Computed values

When Cs4BSe2I3 in P2/m, #10 is calculated with HSE06, the calculated smallest valence-to-conduction band separation at the same k-point is 4.17 eV.

When KNaBi2O4 in C2, #5 is calculated with HSE06, the calculated smallest valence-to-conduction band separation at the same k-point is 2.52 eV.

In experiments on InBr (Cmcm), the smallest direct gap is 2.33 eV (2 K, polarised reflection). We ran r²SCAN+rVV10 on indium monobromide in Fm-3m, #225 and found that its calculated smallest valence-to-conduction band separation at the same k-point is 1.20 eV.

When MgCdSi2As4 in I-4, #82 is calculated with HSEsol, the calculated smallest valence-to-conduction band separation at the same k-point is 1.80 eV, the crystal density is 4.42 g/cm³ and the ΔE vs. competing phases is -2 meV per atom.

We ran r²SCAN+U on SrCoF6 in R-3, #148 and found that its calculated smallest valence-to-conduction band separation at the same k-point is 2.25 eV.

When diiron triselenide in Cc, #9 is calculated with BEEF-vdW, the calculated smallest valence-to-conduction band separation at the same k-point is 0.38 eV.

We ran HSE06 on vacancy-ordered double perovskite Rb2HfCl6 in Fm-3m and found that its calculated smallest valence-to-conduction band separation at the same k-point is 5.49 eV.

When Li6Mn3Sn5O16 in Pc, #7 is calculated with r²SCAN+U, the calculated smallest valence-to-conduction band separation at the same k-point is 0.94 eV.

We ran HSE06 on NaAlSi2O6 jadeite and found that its calculated smallest valence-to-conduction band separation at the same k-point is 7.43 eV.

We ran HSE06 on Ta2MoO8 in Cm and found that its calculated smallest valence-to-conduction band separation at the same k-point is 2.85 eV.

We ran HSEsol on Cs3Sn3SiCl13 in P-3, #147 and found that its calculated smallest valence-to-conduction band separation at the same k-point is 4.85 eV, its crystal density is 2.32 g/cm³ and its ΔE vs. competing phases is 51 meV per atom.

We ran r2SCAN on CsVTeO6 in Imma, #74 and found that its calculated smallest valence-to-conduction band separation at the same k-point is 1.94 eV.

When strontium tetrafluoroberyllate in I4_1/a, #88 is calculated with HSE06, the calculated smallest valence-to-conduction band separation at the same k-point is 10.09 eV.

Experiment gives PbWO4 (I41/a) a band gap of 3.9 eV (scheelite). We ran HSE06 on scheelite-type PbWO4 in I41/a and found that its calculated smallest valence-to-conduction band separation at the same k-point is 4.55 eV.

When calcite-type TiBO3 in R-3c is calculated with HSE06, the calculated smallest valence-to-conduction band separation at the same k-point is 2.66 eV.

When NiCoPt2O6 in R3, #146 is calculated with HSE06, the calculated smallest valence-to-conduction band separation at the same k-point is 3.52 eV and the crystal density is 9.45 g/cm³.

When KCuI4 in Cmcm, #63 is calculated with HSE06, the calculated smallest valence-to-conduction band separation at the same k-point is 1.96 eV.

Measurements on Sb2SeS2 (alloy, Pnma) find a band gap of 1.42 eV (film, optical transmission). When Sb2SeS2 in Pnma, #62 is calculated with HSE06, the calculated smallest valence-to-conduction band separation at the same k-point is 1.86 eV.

When ScWF6 in Fm-3m is calculated with HSE06, the calculated smallest valence-to-conduction band separation at the same k-point is 3.27 eV.

We ran HSE06 on Na2BiSb in P2_12_12_1, #19 and found that its calculated smallest valence-to-conduction band separation at the same k-point is 0.67 eV.

When RbNaTiO3 in Cmcm is calculated with HSE06, the calculated smallest valence-to-conduction band separation at the same k-point is 5.40 eV.

We ran HSE06 on K3AsO3S in R3c, #161 and found that its calculated smallest valence-to-conduction band separation at the same k-point is 4.76 eV.

Measurements on BaBiO3 (orthorhombic) find a density of 7.88 g/cm³. When monoclinic BaBiO3 in C2/m is calculated with HSE06, the calculated smallest valence-to-conduction band separation at the same k-point is 2.02 eV and the crystal density is 7.97 g/cm³.

When LiNbO3-type magnesium metastannate is calculated with PBE, the calculated smallest valence-to-conduction band separation at the same k-point is 2.36 eV.